{"compound": "tungsten disulphide", "space_group": "P6_3/mmc, No. 194", "system": "-1.2% (0001) biaxial strain", "method": "GFN1-xTB (tight binding)", "cell volume per atom [Å³/atom]": 16.7, "expt.": "unstrained WS2 (P63/mmc): volume 17.68 Å³/atom (diffraction)"}
{"compound": "C4Nb2TaTi", "space_group": "P2/m, No. 10", "method": "DFT (PBE)", "formation enthalpy [eV atom⁻¹]": -0.73}
{"compound": "Ni3Pt", "space_group": "P2/m, No. 10", "system": "under 12 GPa", "method": "DFT (PBE)", "longest Ni–X distance (X = first-shell neighbor) [Å]": 3.046, "(V − V0)/V0 [%]": -5.242}
{"compound": "InN4ScY2", "space_group": "Pmmm, No. 47", "system": "[100]–[010] shear strain: +2.25%", "method": "TPSS", "electron effective mass [m_0]": 0.20}
{"compound": "zirconium ditelluride", "system": "freestanding sheet, -1.5% in-plane biaxial strain", "method": "PET-OMAD-S (machine-learned potential)", "remark": "without LO-TO splitting", "ω_max(Γ) [cm^-1]": 230}
{"compound": "MoN2Ti3", "space_group": "Imm2, No. 44", "method": "PET-OMAD-S (machine-learned potential)", "B0 [GPa]": 195}
{"compound": "Co6NbW", "space_group": "P-6m2, No. 187", "system": "-2.4% (0001) biaxial strain", "method": "DFT (PBE)", "D(E) averaged from about 0.2 eV below to about 0.2 eV above EF [states/eV per atom]": 0.925}
{"compound": "CHf5N5Nb", "space_group": "P3m1, No. 156", "system": "under 4 GPa", "method": "DFT (PBE)", "D(E) averaged from about 0.4 eV below to about 0.4 eV above EF [states/eV per atom]": 0.298}